Simulation summary

At the PBEsol level, orthorhombic K$_{2}$NbO$_{6}$Sb (space group Pmm2) shows a unit-cell edge length a of 3.979 Å, a length of lattice vector b of 7.929 Å, a unit cell dimension c of 4.005 Å, a density ρ of 5.111 g/cm3, an average distance from each atom to its closest neighbor of 2.126 Å and a shortest Nb–neighbor distance in the first coordination shell of 1.885 Å.
At the r2SCAN level, Hf2ZrTiO8 (space group R3m) (at 6 GPa) shows a unit-cell edge length a of 3.530 Å, a unit cell dimension c of 34.11 Å, a density ρ of 8.448 g/cm3, an average distance from each atom to its closest neighbor of 2.116 Å, a shortest O–neighbor distance in the first coordination shell of 2.006 Å and a largest O–ligand distance in the first coordination shell of 2.478 Å.
According to r2SCAN, Ta2W2CN (space group P2/m) (+1.5% uniaxial strain along [100]) has a unit-cell edge length a of 4.838 Å, a length of lattice vector b of 3.052 Å, a unit cell dimension c of 5.293 Å, a density ρ of 16.06 g/cm3, an average distance from each atom to its closest neighbor of 2.139 Å and a shortest Ta–neighbor distance in the first coordination shell of 2.149 Å.
According to PBE, orthorhombic ordered TaAs$_{0.5}$P$_{0.5}$ (space group Imm2) ((001) plane strained biaxially by +0.5%) has a unit-cell edge length a of 3.396 Å, a length of lattice vector b of 3.437 Å, a unit cell dimension c of 11.54 Å, a density ρ of 11.53 g/cm3, an average distance from each atom to its closest neighbor of 2.565 Å and a shortest P–neighbor distance in the first coordination shell of 2.533 Å.
At the PBE level, cubic silicon (space group Pm$\bar{3}$m) (under 10 GPa pressure) shows a unit-cell edge length a of 2.462 Å, a density ρ of 3.125 g/cm3, an average distance from each atom to its closest neighbor of 2.462 Å, a shortest Si–neighbor distance in the first coordination shell of 2.462 Å, a largest Si–ligand distance in the first coordination shell of 2.462 Å and a ΔV/V$_{0}$ of -7.793 %. In the lab, Si (cubic, Fd-3m) at ambient pressure shows a density of 2.33 g/cm³ (298 K).
At the PBEsol level, cubic MnZn (space group Pm$\bar{3}$m) shows a unit-cell edge length a of 2.941 Å, a density ρ of 7.852 g/cm3 and an average distance from each atom to its closest neighbor of 2.547 Å. When it is measured, a = 3.07 Å (diffraction).
According to PBE, hexagonal Hg$_{2}$La (space group P6/mmm) has a unit-cell edge length a of 5.085 Å, a unit cell dimension c of 3.620 Å, a density ρ of 11.06 g/cm3, an average distance from each atom to its closest neighbor of 3.107 Å, a shortest La–neighbor distance in the first coordination shell of 3.449 Å and a largest La–ligand distance in the first coordination shell of 3.620 Å. In experiments on it, a = 4.958, c = 3.64 Å (AlB2 type).
At the PBEsol level, CoFe (space group Cmmm) (-2% biaxial strain in the (001) plane) shows a unit-cell edge length a of 2.733 Å, a length of lattice vector b of 3.921 Å, a unit cell dimension c of 4.012 Å, a density ρ of 8.865 g/cm3, an average distance from each atom to its closest neighbor of 2.390 Å and a shortest Co–neighbor distance in the first coordination shell of 2.390 Å. As measured, unstrained CoFe (phase not stated) has a density of 8.3 g/cm³ (Permendur, nominal 50% Co).
According to PBEsol, monoclinic AlB$_{3}$N$_{3}$P (space group Cm) has a unit-cell edge length a of 12.22 Å, a length of lattice vector b of 2.788 Å, a unit cell dimension c of 4.884 Å, a density ρ of 2.784 g/cm3, an average distance from each atom to its closest neighbor of 1.574 Å and an angle between the a and c axes of the conventional cell of 108.2 °.
At the PBE level, hexagonal Al$_{2}$As$_{3}$Cr$_{6}$GaMg (space group P$\bar{6}$m2) ((0001) plane strained biaxially by -0.5%) shows a unit-cell edge length a of 4.977 Å, a unit cell dimension c of 8.498 Å, a density ρ of 6.236 g/cm3, an average distance from each atom to its closest neighbor of 2.546 Å, a shortest Mg–neighbor distance in the first coordination shell of 2.841 Å and a largest Mg–ligand distance in the first coordination shell of 3.253 Å.
According to PBEsol, VNbCP (space group P-6m2) has a unit-cell edge length a of 3.162 Å, a unit cell dimension c of 11.15 Å, a density ρ of 6.427 g/cm3, an average distance from each atom to its closest neighbor of 2.208 Å, a shortest C–neighbor distance in the first coordination shell of 2.078 Å and a largest C–ligand distance in the first coordination shell of 2.194 Å.
At the PBE level, hexagonal Bi$_{3}$La$_{5}$ (space group P6$_{3}$/mcm) shows a unit-cell edge length a of 9.734 Å, a unit cell dimension c of 6.750 Å, a density ρ of 7.925 g/cm3 and an average distance from each atom to its closest neighbor of 3.316 Å.
At the LDA level, NbMo (space group Cmmm) shows a unit-cell edge length a of 3.173 Å, a length of lattice vector b of 4.527 Å, a unit cell dimension c of 4.446 Å, a density ρ of 9.822 g/cm3 and an average distance from each atom to its closest neighbor of 2.731 Å.
At the PBEsol level, hexagonal Bi$_{5}$Pb (space group P$\bar{6}$2m) shows a unit-cell edge length a of 6.099 Å, a unit cell dimension c of 5.602 Å, a density ρ of 11.52 g/cm3, an average distance from each atom to its closest neighbor of 3.458 Å, a shortest Pb–neighbor distance in the first coordination shell of 3.473 Å and a largest Pb–ligand distance in the first coordination shell of 3.521 Å.
According to r2SCAN+D3(BJ), monoclinic ordered Hf$_{0.5}$Zr$_{0.5}$SeTe (space group P2/m) (ε_[001] = -1.2%, uniaxial) has a unit-cell edge length a of 6.595 Å, a length of lattice vector b of 3.883 Å, a unit cell dimension c of 6.610 Å, a density ρ of 6.710 g/cm3, an average distance from each atom to its closest neighbor of 2.739 Å and a shortest Te–neighbor distance in the first coordination shell of 2.876 Å.
According to PBE, zinc-blende InP (space group F-43m) has a unit-cell edge length a of 5.965 Å, a density ρ of 4.564 g/cm3 and an average distance from each atom to its closest neighbor of 2.583 Å. Measurements on InP (F-43m) find a = 5.87 Å (300 K) and a density of 4.79 g/cm³ (theoretical density).
According to PBE, A15 trivanadium silicide (space group Pm$\bar{3}$n) has a unit-cell edge length a of 4.712 Å, a density ρ of 5.744 g/cm3, an average distance from each atom to its closest neighbor of 2.425 Å, a shortest V–neighbor distance in the first coordination shell of 2.356 Å and a largest V–ligand distance in the first coordination shell of 2.885 Å. Experiment gives it a = 4.712 Å and a density of 5.67 g/cm³ (X-ray).
According to PBE+U, orthorhombic AuGd$_{2}$Si$_{3}$ (space group Fmmm) has a unit-cell edge length a of 8.224 Å, a length of lattice vector b of 8.370 Å and a unit cell dimension c of 14.25 Å.
At the PBEsol level, CrB-type NiZr (under 10 GPa pressure) shows a unit-cell edge length a of 3.180 Å, a length of lattice vector b of 9.673 Å, a unit cell dimension c of 3.960 Å, a density ρ of 8.174 g/cm3, an average distance from each atom to its closest neighbor of 2.575 Å and a shortest Ni–neighbor distance in the first coordination shell of 2.551 Å. Experimentally, NiZr (orthorhombic Cmcm) has a = 3.262, b = 9.972, c = 4.103 Å (300 K, powder XRD, on the paper's own axes).
According to PBE, tetragonal CoNi$_{2}$Si$_{6}$ (space group I4/mmm) has a unit-cell edge length a of 3.819 Å, a unit cell dimension c of 16.19 Å, a density ρ of 4.848 g/cm3 and an average distance from each atom to its closest neighbor of 2.325 Å.
According to PBE, monoclinic ordered Hf$_{0.5}$Zr$_{0.5}$O$_{2}$ (space group Pc) has a unit-cell edge length a of 5.166 Å, a length of lattice vector b of 5.217 Å, a unit cell dimension c of 5.351 Å, a density ρ of 7.794 g/cm3, an average distance from each atom to its closest neighbor of 2.087 Å and an angle between the a and c axes of the conventional cell of 99.66 °.
According to PBE, RuNiGe2 (space group P21) (-3% biaxial strain in the (010) plane) has a unit-cell edge length a of 4.613 Å, a length of lattice vector b of 5.043 Å, a unit cell dimension c of 4.667 Å, a density ρ of 9.329 g/cm3, an average distance from each atom to its closest neighbor of 2.412 Å and a shortest Ru–neighbor distance in the first coordination shell of 2.428 Å.
According to PBE, InGaP2 (space group P3m1) (-2% uniaxial strain along [1-100]) has a unit-cell edge length a of 3.999 Å, a unit cell dimension c of 19.99 Å, a density ρ of 4.378 g/cm3, an average distance from each atom to its closest neighbor of 2.441 Å, a shortest Ga–neighbor distance in the first coordination shell of 2.375 Å and a largest Ga–ligand distance in the first coordination shell of 2.450 Å.
According to PBE, cubic ordered Mn$_{3}$Al$_{0.5}$Ga$_{0.5}$C (space group Fm$\bar{3}$m) (FM ordering) has a unit-cell edge length a of 7.623 Å, a density ρ of 6.753 g/cm3 and an average distance from each atom to its closest neighbor of 2.064 Å.